In experiments on HfB2 (P6/mmm) at ambient pressure, the volume is 9.90 Å³/atom (diffraction). According to AM05, AlB2-type HfB2 (P6/mmm) (at 16 GPa) has a V/N of 9.2 Å^3/atom.

According to PBEsol, ordered Hf0.5Zr0.5O2 (Cmmm) (+6.75% shear strain between [100] and [010]) has a calculated band gap of 3.54 eV.

At the HSE06@PBE level, ordered Ge0.25Si0.75C (P3m1) (+1.5% biaxial strain in the (0001) plane) shows a calculated band gap of 2.94 eV.

At the PBEsol level, Li2 Mg1 Sn1 (P63/mmc) shows a lowest optical phonon frequency at Γ (imaginary shown as negative) of 31.30 cm^-1.

According to r2SCAN, ordered Zr0.5Hf0.5Si (P21/m) (remark: doubtful: it includes the strain energy of another functional's geometry) has a formation energy of -0.91 eV/atom.

According to SevenNet-l3i5 (machine-learned potential), O6 Sn1 Sr2 Zr1 (P4/mmm) has a bulk modulus B_0 of 150 GPa.

At the PBE level, B2 Co14 Ga3 Sm2 (C2/m) shows a V/N of 12.6 Å^3/atom.

According to AM05, Ge1 N4 Si2 (Pm) (-3% uniaxial strain along [001], other dimensions held) has a directional harmonic mean hole mass ⟨1/m_h*⟩⁻¹ of 1.164 m0.

At the PET-MAD-S 1.6 (machine-learned potential) level, ordered Au2PbP1.5Sb0.5 (Cm) shows a Voigt–Reuss–Hill shear modulus of 19.27 GPa and a Hill-averaged Young's modulus of 52.65 GPa.

At the PET-OMat-S (machine-learned potential) level, perovskite caesium cadmium fluoride shows a V/N of 19.0 Å^3/atom.

According to SevenNet-0 (machine-learned potential), Cr2 N7 Ti5 (C2/m) (C2/m order with 33% unlike pairs) has a formation energy of -1.38 eV/atom.

As measured, ZnS (hexagonal, P63mc) has a density of 4.09 g/cm³. According to rev-vdW-DF2, zinc(II) sulfide (P6222) has a density of 4.516 g/cm³, a lattice parameter a of 3.778 Å, a unit-cell edge length c of 8.698 Å and a mean bond length between the Zn site and its 2 nearest neighbours of 2.381 Å.

According to r2SCAN, a two-dimensional (2D) nanosheet of Pt1 S4 Sn1 has an electron band mass of 0.50 m0.

According to PBEsol, zinc-blende Si0.5Ge0.5 (at 4 GPa) has a lattice parameter a of 5.476 Å, a density of 4.075 g/cm³, a mean nearest-neighbour distance of 2.371 Å and a mean bond length between the Si site and its 4 nearest neighbours of 2.371 Å.

According to PET-OMat-S (machine-learned potential), Co1 Mn1 Pt6 (P4mm) has a bulk modulus B_0 of 202 GPa.

At the PBEsol level, NiAs-type magnesium telluride (P63/mmc) (+2% biaxial strain in the (10-10) plane, other dimensions held) shows an electron band mass of 0.28 m0.